ordered Cd₀.₅Hg₀.₅S₀.₅Se₀.₅ (P3m1, no. 156) was studied in r²SCAN+D3(BJ), where its cell volume per atom equals 27.1 Å³/atom.
LaTi₂BiO₆ (R32, no. 155) was studied in DFT-r2SCAN, where its cell volume per atom equals 12.2 Å³/atom.
Within DFT-PBE, ordered Sn₀.₂Si₀.₈C (R3m, no. 160) (-1% (0001) biaxial strain) is found to have a cell volume per atom of 11.4 Å³/atom.
Pt₄AlTlP₃I₃ (P3m1, no. 156) ([0001] axis strained uniaxially by -3%) was studied in DFT-PBE (remark: doubtful: it relaxed to a cell whose proportions differ from the given one's by over 8%), where its cell volume per atom equals 23.5 Å³/atom.
Within DFT-r2SCAN, Ca₂OF₂ (Cmmm, no. 65) (pressurized to 3 GPa) is found to have a cell volume per atom of 13.7 Å³/atom.
Within DFT-r2SCAN, ordered Mg₀.₅Cd₀.₂₅Zn₀.₂₅O (P3m1, no. 156) (P3m1 configuration, 10% heteroatomic pairs) is found to have a cell volume per atom of 12.9 Å³/atom.
Within WC, CaMg₂Bi₂ (P3̄m1, no. 164) is found to have a cell volume per atom of 29.9 Å³/atom. As measured, it has a volume of 29.57 Å³/atom (173 K, diffraction).
wurtzite AlP (P63mc) was studied in DFT-r2SCAN, where its cell volume per atom equals 20.6 Å³/atom.
GeSnO₃ (Amm2, no. 38) was studied in DFT-PBE, where its cell volume per atom equals 13.9 Å³/atom.
Within DFT-PBE, antifluorite sodium selenide is found to have a cell volume per atom of 26.6 Å³/atom. In the lab, it shows a volume of 26.31 Å³/atom (diffraction).
Within PET-OMat-S+D3(BJ) (machine-learned potential), Ba2SnTiO6 (Fm-3m) is found to have a cell volume per atom of 13.6 Å³/atom.
Within Stillinger-Weber (force field), ZnS (P3m1) is found to have a cell volume per atom of 19.8 Å³/atom. Experiment gives ZnS (4-layer polytype, P63mc) a volume of 19.81 Å³/atom (diffraction).
1T-tantalum disulfide was studied in r²SCAN+rVV10, where its cell volume per atom equals 19.5 Å³/atom. In experiments on TaS2 (Fmm2), the volume is 35.06 Å³/atom (diffraction).
Within DFT-PBEsol, B2 MgLu (Pm-3m) is found to have a cell volume per atom of 24.9 Å³/atom. Experiment gives it a volume of 25.33 Å³/atom (diffraction).
Within DFT-r2SCAN, α-Sr₂VO₄ is found to have a cell volume per atom of 13.1 Å³/atom. Experimentally, it has a volume of 13.22 Å³/atom (diffraction).
PtAl₂ (platinum dialuminide) (P4/mmm, no. 123) was studied in revPBE, where its cell volume per atom equals 18.1 Å³/atom. In the lab, PtAl2 (Fm-3m) shows a volume of 17.20 Å³/atom (diffraction).
Mg₂HfNbO₆ (P4/mmm, no. 123) was studied in SevenNet-0 (machine-learned potential), where its cell volume per atom equals 13.3 Å³/atom.
Within rigid-ion Morse (force field), sillimanite (Al2SiO5) (Pnma) (-1% uniaxial strain along [001]) is found to have a cell volume per atom of 10.0 Å³/atom. Experiment gives unstrained Al2SiO5 (Pnma) a volume of 10.37 Å³/atom (diffraction).
Pb2SSe (R-3m) (at 1 GPa) was studied in rev-vdW-DF2, where its cell volume per atom equals 27.4 Å³/atom.
Within PET-OMat-S+D3(BJ) (machine-learned potential), pyrochlore Y₂Mn₂O₇ ([001] axis strained uniaxially by -0.75%) is found to have a cell volume per atom of 11.2 Å³/atom. As measured, unstrained Y2Mn2O7 (Fd-3m) has a volume of 11.06 Å³/atom (298 K, diffraction).
Within rev-vdW-DF2, ordered In₀.₃₇₅Ga₀.₆₂₅Se₀.₇₅S₀.₂₅ (P3m1, no. 156) (+1% (0001) biaxial strain) is found to have a cell volume per atom of 26.4 Å³/atom.
Within DFT-PBEsol, ZrGeO4 (Cmmm) is found to have a cell volume per atom of 11.1 Å³/atom. In the lab, ZrGeO4 (I41/a) shows a volume of 10.41 Å³/atom (diffraction).
Ga₄N₃P (Imm2, no. 44) was studied in PET-OMat-S+D3(BJ) (machine-learned potential), where its cell volume per atom equals 13.6 Å³/atom.
Within DFT-PBE, Ti₂PtPdSi₂ (Pmn2₁, no. 31) (+2% (100) biaxial strain) is found to have a cell volume per atom of 15.2 Å³/atom.
delafossite YCuO2 (R-3m) (-0.5% uniaxial strain along [0001]) was studied in DFT-PBEsol, where its cell volume per atom equals 15.0 Å³/atom.
Within MACE-MPA-0 (machine-learned potential), VCr₃B₃C (Amm2, no. 38) (+1.6% (001) biaxial strain) is found to have a cell volume per atom of 8.4 Å³/atom.
ordered Hf₀.₅Ti₀.₅N (C2/m, no. 12) (+0.8% (001) biaxial strain) was studied in DFT-PBE, where its cell volume per atom equals 10.9 Å³/atom.
Within PET-MAD-S 1.6 (machine-learned potential), BeSe (beryllium selenide) (P4₂/mnm, no. 136) is found to have a cell volume per atom of 18.0 Å³/atom.
Pb₂Si (Imm2, no. 44) ([100] axis strained uniaxially by +1.5%) was studied in DFT-PBE, where its cell volume per atom equals 35.0 Å³/atom.
CoVSe₄ (Cmmm, no. 65) was studied in DFT (LDA), where its cell volume per atom equals 18.1 Å³/atom.
ordered Ca₃Sn₀.₅Ge₀.₅O (P4/mmm, no. 123) (+1.2% (001) biaxial strain) was studied in DFT-PBEsol, where its cell volume per atom equals 21.4 Å³/atom.
Within WC, Cu₃In (P3̄m1, no. 164) (pressurized to 6 GPa) is found to have a cell volume per atom of 13.7 Å³/atom.